Calculated properties

wurtzite CdS [P63mc], ε_biax = +0.5% in the (11-20) plane / LDA / volume per atom: 24.2 A^3/atom; vs experimental value: unstrained CdS (P63mc): volume = 25.12 Å³/atom (diffraction)
Al3AuY3Ge2 [P-62m] / optB88-vdW / near-Fermi-level density of states (DOS, window half-width ≈ 0.2 eV): 0.491 states/eV per atom
ZnSr2Ba2 [P4/mmm] / PBEsol / bulk resistivity × MFP, basal plane: 32.08 10⁻¹⁶ Ω m² / ρλ product along [001]: 25.24 10⁻¹⁶ Ω m² / Hill-averaged Poisson ratio: 0.270 / longitudinal acoustic velocity (polycrystalline average): 2.702 km s⁻¹ / polycrystalline transverse sound velocity: 1.518 km s⁻¹ / Debye characteristic temperature from elastic data: 136.6 K
MgHg3RhNi [C2/m], at 8 GPa / r2SCAN+rVV10 / near-Fermi-level density of states (DOS, window half-width ≈ 0.2 eV): 0.395 states/eV per atom